ZrRuC [P-62m] | DFT-r2SCAN | formation energy: -0.38 eV atom⁻¹
Ba3Hf2TiO9 [P-3m1] | HISS | theoretical Eg: 5.02 eV
beta-C2H2O4, at 3 gigapascals | r²SCAN+D3(BJ) | theoretical min. direct gap: 3.813 eV
ordered CuGa0.5Al0.5 [C2/m] | DFT-r2SCAN (remark: without LO-TO splitting) | highest phonon wavenumber at q = 0 (without LO–TO splitting): 303 cm-1
MgAgAuGeS4 [I-4] | DFT-r2SCAN (remark: doubtful) | mean clamped-ion dielectric constant: 6.632 | long-wavelength index of refraction (isotropic average): 2.575
ZnCdSn3O8 [Cm] | DFT-HSE06 | formation energy: -1.51 eV atom⁻¹
MoCo2B4 [Immm] | DFT-PBEsol | room-temperature resistivity: 10.6 μΩ·cm
HgTe [F-43m] | DFT-r2SCAN | lattice parameter a: 6.574 Å | mass density: 7.674 g cm⁻³ | nearest-neighbor distance averaged over all atoms: 2.846 Å | shortest bond length from Hg to its first coordination sphere: 2.846 Å | maximum first-shell Hg–neighbour separation r_max: 2.846 Å; vs experiment: a = 6.453 Å, density = 8.08 g/cm³ (zincblende)
Cu4SnP10 [R3m] | DFT-PBEsol | average volume per atom: 17.6 Å³/atom
LiScSn2O6 [R3], uniaxially strained by -2.4% along [0001] | DFT-r2SCAN | E_strained − E_unstrained: 4.060 meV atom⁻¹ | longitudinal stress in uniaxial tension (+) or compression (−): -4.677 GPa
NaY2AgSe4 [P2/m] | MS2 (remark: doubtful) | CBM effective mass: 0.59 m_e
Si4CGe3 [Amm2] | BEEF-vdW | average volume per atom: 19.0 Å³/atom
TiTaPtAl3 [Amm2] | DFT-r2SCAN | lattice parameter a: 3.885 Å | lattice parameter b: 3.876 Å | lattice parameter c: 12.42 Å | mass density: 8.963 g cm⁻³ | nearest-neighbor distance averaged over all atoms: 2.744 Å
vacancy-ordered double perovskite Cs2GeCl6 [Fm-3m] | PBEsol+D3(BJ) | theoretical Eg: 2.34 eV
BaSi2 [P4332], +2% biaxial strain in the (111) plane | HISS | theoretical min. direct gap: 0.515 eV | E_strained − E_unstrained: 8.754 meV atom⁻¹ | mean in-plane stress σ∥ (positive = tensile): 2.687 GPa; vs experiment: BaSi2 (Pnma): smallest direct gap = 1.39 eV (film, 500 nm, 295 K, direct absorption edge from photocurrent spectrum)
Cu3Te2 [P4mm] | DFT-r2SCAN | average volume per atom: 19.6 Å³/atom